Calculated properties

- Na2MgBr4 (space group Cmmm), wavelength: 589: HSE06 hybrid DFT n(589 nm, HSE06) 1.71, HSE06 birefringence at 589 nm 0.016
- copper disulphide (space group Pnnm): r²SCAN+rVV10 bulk modulus B0 92 GPa; vs lab value: CuS2 (Pa-3): bulk modulus 99 GPa (powder, synchrotron X-ray diffraction in a diamond anvil cell to 29.6 GPa)
- Cd4BeTe5 (space group I-4): r²SCAN+rVV10 volume 31.7 Å³ per atom
- NiAs-type manganese monoantimonide: PBEsol with spin-orbit coupling in second variation PBEsol orbital moment on the atom with the largest magnetic moment 0.050 μ_B
- A15 Ti3Pt, (210) surface plane: r2SCAN meta-GGA WF 3.92 eV
- SrFe12O19 (space group P63/mmc): r²SCANh theoretical Eg^dir 2.55 eV, mass per unit volume 5.16 g/cm3, signed distance to the hull of all other phases (positive above) 1 meV per atom; vs lab value: smallest direct gap 1.7 eV, density 5130 kg/m³ (magnetoplumbite, 298 K, theoretical density from unit cell)
- ZrBeB (space group P-6m2): r2SCAN meta-GGA magnetization M 0.00 μB per atom
- Tl2BaTe2 (space group P-3m1): r²SCAN+rVV10 magnetization M 0.00 μB per atom
- Bi12SnO20 (space group I23): r2SCAN meta-GGA bulk modulus B0 60 GPa
- Zn3MnS4 (space group I-42m): r²SCAN+rVV10 largest atomic magnetic moment 4.17 μ_B, volume magnetization μ0M 0.00 T, energy advantage of parallel spin alignment over the best alternative arrangement -7 meV per magnetic atom
- CuV5O12 (space group C2): HSE06 hybrid DFT enthalpy of formation -2.28 eV atom⁻¹
- Mn3FeGe2 (space group Amm2), double counting: fixed, bands: pbesol, kelvin: 600: PBEsol+DMFT at 600 K with a fixed double counting magnetic-ion share of the DMFT DOS at the gap edge where that share is smaller (0 if gapless or if a wide band sets the gap) 0.00 %, average long-lived magnetic moment of the Mn atoms from DMFT 3.00 μ_B